Calculated properties

formula, space group, system, observed, theory, remark, result
Sc5InN6, C2/m, -, -, PET-OMat-S (machine-learned potential), -, atomic volume 12 Å³ per atom
Ba2NbTiO6, P4/mmm, -, -, PBEsol, -, atomic volume 13 Å³ per atom
IrNiGeSi, Pmc21, -1.5% uniaxial strain along [010], -, PBEsol, -, longest Ge bond length in the first coordination shell 2.777 angstrom; mean transverse strain ε_trans 0.584 %
monoclinic Li2MnO3, -, -, "ordered moment = 2.296 μB (single crystal, for Mn, 10 K, single-crystal neutron diffraction)", r2SCAN, -, largest local magnetic moment (spin contribution) 2.880 μB
ordered Mg0.2Zn0.8Se, R3m, -, -, SevenNet-l3i5 (machine-learned potential), without LO-TO splitting, ω_max(Γ) 301 cm-1
Ni2ReSn, Fm-3m, -, -, r2SCAN, -, "near-Fermi-level density of states (DOS, window half-width ≈ 0.2 eV) 0.647 states/eV per atom; avg. Fermi velocity v_F 3.472 10⁵ m/s; DOS spin polarization near E_F 8.50 %; largest local magnetic moment (spin contribution) 1.486 μB"
ordered VS0.5Se1.5, -, two-dimensional crystal, -, r2SCAN, doubtful, VBM depth below vacuum 5.8 eV
copper chromium disulfide, R-3m, -, -, PET-OMat-S (machine-learned potential), -, incompressibility 76 GPa
RuPBr, P-6m2, at 0.5 GPa, -, rVV10, -, total magnetic moment per atom 0.6 μ_B/atom
ordered Si0.125Ge0.875, P-43m, +0.8% biaxial strain in the (111) plane, -, LDA, -, lowest zone-center optical phonon frequency (negative if imaginary) 79.27 cm-1
Hf2SnS6, P-3m1, -, -, PBE, -, electron band mass 0.49 m0
alpha-quartz SiO2, P3221, "+2% biaxial strain in the (0001) plane, other dimensions held", -, PBEsol, -, elastic strain energy 1.602 meV/atom; mean in-plane stress σ_∥ (positive = tensile) 1.355 GPa
ordered Hg0.125Zn0.875S0.75Se0.25, Cm, -, -, LDA, -, harmonic average of the effective mass of holes over crystal directions 0.343 m0
BiSb3S2Te4, Cm, -0.8% uniaxial strain along [100], -, PBE+D3(BJ), -, atomic volume 29 Å³ per atom
ordered In0.75Ga0.25N, Pm, +0.8% uniaxial strain along [010], -, PBEsol, -, atomic volume 14 Å³ per atom
Na2CsS3, Amm2, -, -, PW91, -, electron band mass 0.51 m0